Calculated properties

CsNiPO4·6H2O (F-43m)
functional: r2SCAN+U
E_hull: 0.0 meV atom⁻¹
crystallographic density D_x: 2.63 g/cm³

Hf4CP2N (P-3m1)
functional: r2SCAN
calculated E_gap with SO coupling: 0.00 eV

HgOsBr6 (C2/c)
functional: r2SCAN+rVV10 shifted to the HSE06 gap
n_∞: 2.43
electronic dielectric constant: 5.92
refractive index at 589 nm: 3.20
static electronic birefringence: 0.171
birefringence at 589 nm: 0.432
threshold energy for direct absorption of 1 per micrometer: 1.90 eV

Na3CeMn2Se6 (C2/m)
functional: r2SCAN
nearest-neighbour Mn–Se distance: 2.69 angstrom
nearest-neighbour Ce–Se distance: 2.85 angstrom
nearest-neighbour Na–Se distance: 2.90 angstrom

BaCu3As2 (C2/m)
functional: r2SCAN
plasma frequency ω_p: 2.98 eV
square root of the mean-square Fermi velocity: 4.49 ×10⁵ m/s
bulk resistivity × electron mean free path: 26.1 ×10⁻¹⁶ Ω m²
smallest intraband plasma frequency: 1.96 eV
max. plasma freq.: 4.12 eV
resistivity × MFP along the best axis: 14.3 ×10⁻¹⁶ Ω m²

LiTlTcCl6 (P-31c)
functional: r2SCAN+rVV10
average Bader volume per Li atom: 3.5 Å^3
average Bader volume per Tl atom: 32.4 Å^3
average Bader volume per Tc atom: 12.4 Å^3
average Bader volume per Cl atom: 30.6 Å^3

SrIr3P2 (C2/m)
functional: r2SCAN
DOS at E_F with SOC: 0.37 per eV per atom

TaNiCuAl (F-43m)
functional: r2SCAN
Ta-5d N(E_F) per eV per Ta atom: 0.78
Ni-3d N(E_F) per eV per Ni atom: 0.51
Cu-3d N(E_F) per eV per Cu atom: 0.069
Al-3p N(E_F) per eV per Al atom: 0.18

Sr2ZnGe2OS6 (P-421m)
functional: r2SCAN
elastic modulus c11: 89.0 GPa
elastic modulus c12: 38.1 GPa
elastic modulus c13: 26.6 GPa
elastic modulus c33: 86.4 GPa
elastic modulus c44: 22.1 GPa
elastic modulus c66: 26.8 GPa

Y2AgGe3 (Fmmm)
functional: r2SCAN
plasma frequency ω_p: 2.77 eV
square root of the mean-square Fermi velocity: 4.93 ×10⁵ m/s
bulk resistivity × electron mean free path: 34.0 ×10⁻¹⁶ Ω m²
smallest intraband plasma frequency: 2.57 eV
max. plasma freq.: 3.09 eV
resistivity × MFP along the best axis: 29.2 ×10⁻¹⁶ Ω m²

C14H16CuN4O5 (P-1)
functional: r2SCAN+rVV10
E_hull: 190 meV atom⁻¹
atomisation energy per atom: 4.88 eV atom⁻¹
crystallographic density D_x: 1.63 g/cm³

monoclinic K2SnCl6
functional: r2SCAN+rVV10
energy separation between the two highest valence bands: 0.00 eV

Sc4AuZn3 (P4/mmm)
functional: r2SCAN
V/N: 19 A^3/atom

InGa2UCl8 (P2/m)
functional: r2SCAN+rVV10
heat of formation: -1.4 eV atom⁻¹

Ta2Rh9Zn (P4/mmm)
functional: r2SCAN
CIELAB lightness: 82
colour parameter a*: 2
color parameter b*: 2
chroma C*: 2

Ba2CeMoO6 (I4/m)
functional: r2SCAN+U
density-of-states mass of conduction electrons: 14 m_e
conduction band effective density of states N_c at 300 K: 1.3e+21 cm⁻³
energy offset of the next same-spin conduction band: 0.00 eV
hole eff. mass: 10 m_e
hole DOS mass m_dh: 13 m_e
N_v at 300 K: 1.2e+21 cm⁻³

La2Cu4GaAl3 (P-4m2)
functional: r2SCAN
spectral position of the reflectivity minimum: 470 nm
reflectance at the local minimum of the reflection spectrum: 48 %

Cs2Mg2Po3 (C2/m)
functional: HSE06
calculated band-gap energy: 1.6 eV

BaNiSn3 (I4mm)
functional: r2SCAN
electron occupation of the 5p subshell per barium atom: 6.0
normalized first moment of the occupied Ba 5p projected density of states about E_F: -13.78 eV
electron occupation of the 3d subshell per nickel atom: 9.0
normalized first moment of the occupied Ni 3d projected density of states about E_F: -1.80 eV
electron occupation of the 5s subshell per tin atom: 1.6
normalized first moment of the occupied Sn 5s projected density of states about E_F: -7.21 eV

Hf4Rh5Ir (C2/m)
functional: r2SCAN
free-carrier plasma energy without interband screening: 3.19 eV
minimum unscreened ħω_p over polarizations: 2.94 eV
lowest plasmon frequency: 21.03 eV
fraction of incident sunlight absorbed by an opaque specimen: 45 %
T_vis of a 10 nm film: 22 %
spectral extent of optical hyperbolicity: 0.00 eV

LiAuF6 (R-3)
functional: r2SCAN
elastic modulus c11: 43.2 GPa
elastic modulus c12: 6.3 GPa
elastic modulus c13: 21.3 GPa
elastic modulus c33: 58.9 GPa
elastic modulus c44: 24.7 GPa
elastic modulus c14: -7.8 GPa

V2Ni9Ge (P4/mmm)
functional: r2SCAN
unsigned quadrupole coupling constant (QCC) of Ge: 4.18 MHz
highest NQR transition frequency for Ge: 0.697 MHz

orthorhombic BaNb2O6 (C222_1)
functional: GW (G0W0@r2SCAN)
calculated E_g^dir: 4.76 eV
Z_VBM: 0.74
renormalisation factor Z at the conduction-band minimum: 0.79
calculated E_gap with SO coupling: 4.75 eV
calculated direct gap E_g,dir with spin-orbit coupling included: 4.76 eV
experiment: band gap = 3.84 eV (powder, diffuse reflectance)

LaPdGe (I4_1md)
functional: r2SCAN
average QTAIM charge of La: 1.61 e
average QTAIM charge of Pd: -0.95 e
average QTAIM charge of Ge: -0.65 e

PbBiO2I (I4mm)
functional: r2SCAN
E_hull: 17 meV atom⁻¹
atomisation energy per atom: 3.62 eV atom⁻¹
crystallographic density D_x: 8.42 g/cm³
formation energy per atom including spin-orbit coupling: -1.057 eV atom⁻¹

Tm5NiPb3 (P6_3/mcm)
functional: r2SCAN
nearest-neighbour Tm–Ni distance: 2.68 angstrom
nearest-neighbour Tm–Pb distance: 3.12 angstrom

Sc2InSn3 (I4_1/amd)
functional: r2SCAN
electric field gradient V_zz at Sc: 0.16 ×10²¹ V/m²
quadrupole asymmetry parameter for scandium: 0.02
unsigned quadrupole coupling constant (QCC) of Sc: 0.858 MHz
highest NQR transition frequency for Sc: 0.184 MHz
electric field gradient V_zz at In: 1.23 ×10²¹ V/m²
quadrupole asymmetry parameter for indium: 0.00

PdHf3S6 (R-3)
functional: r2SCAN
spectral position of the reflectivity minimum: 540 nm
reflectance at the local minimum of the reflection spectrum: 25 %

Ba2CaYSe4 (P2/m)
functional: r2SCAN+rVV10
electric field gradient V_zz at Ca: 0.62 ×10²¹ V/m²
quadrupole asymmetry parameter for calcium: 0.15
unsigned quadrupole coupling constant (QCC) of Ca: 0.609 MHz
highest NQR transition frequency for Ca: 0.130 MHz
electric field gradient V_zz at Y: 1.29 ×10²¹ V/m²
quadrupole asymmetry parameter for yttrium: 0.70

Fr2S3 (Cmc2_1)
functional: r2SCAN+rVV10 shifted to the HSE06 gap
n_∞: 2.00
electronic dielectric constant: 4.01
refractive index at 589 nm: 2.09
static electronic birefringence: 0.242
birefringence at 589 nm: 0.284
threshold energy for direct absorption of 1 per micrometer: 2.59 eV

KSr2OsO5 (Immm)
functional: r2SCAN
electron occupation of the 3p subshell per potassium atom: 6.0
occupied K 3p band center relative to the valence band maximum: -13.28 eV
electron occupation of the 5d subshell per osmium atom: 5.3
occupied Os 5d band center relative to the valence band maximum: -4.22 eV
electron occupation of the 2p subshell per oxygen atom: 5.1
occupied O 2p band center relative to the valence band maximum: -3.08 eV

CaMgZnGa2 (I-4m2)
functional: r2SCAN
plasma frequency ω_p: 5.48 eV
square root of the mean-square Fermi velocity: 7.26 ×10⁵ m/s
bulk resistivity × electron mean free path: 13.0 ×10⁻¹⁶ Ω m²
smallest intraband plasma frequency: 5.44 eV
max. plasma freq.: 5.50 eV
resistivity × MFP along the best axis: 12.4 ×10⁻¹⁶ Ω m²